1. OsRuN4 [Pmn21], 2 + 2 superlattice: r2SCAN meta-GGA volume 9.0 Å³/atom
2. reidite (ZrSiO4) [I41/a]: GGA-PBEsol volume 9.8 Å³/atom [experimental value: volume = 10.09 Å³/atom (diffraction)]
3. cubic Nb3Sn: HSEsol volume 18.1 Å³/atom [experimental value: volume = 18.49 Å³/atom (diffraction)]
4. TlRbLi2TeSe [Pm], 4 + 4 superlattice: GGA-PBEsol volume 27.2 Å³/atom
5. RuSiTe4 [P21/c], 1 + 1 superlattice: GGA-PBEsol volume 24.0 Å³/atom
6. Cd3Zn3SeSTe4 [Pm], 1 + 1 superlattice: r2SCAN meta-GGA volume 29.0 Å³/atom
7. Sr2Rh [Fm-3m]: WC volume 30.1 Å³/atom
8. L12 TaRh3: GGA-PBEsol volume 14.2 Å³/atom [experimental value: volume = 14.38 Å³/atom (diffraction)]
9. Th2SnPbS6 [Pm], 1 + 1 superlattice: r2SCAN meta-GGA volume 25.6 Å³/atom
10. rock-salt TaC: PET-OMAD-S (machine-learned potential) volume 10.9 Å³/atom [experimental value: volume = 11.04 Å³/atom (diffraction)]
11. Sc4Mn4Si3Ge [Pm]: PET-OMat-S (machine-learned potential) volume 15.9 Å³/atom
12. Ta2Zn3Pt3 [Pmc21], 2 + 2 superlattice: r2SCAN meta-GGA volume 15.5 Å³/atom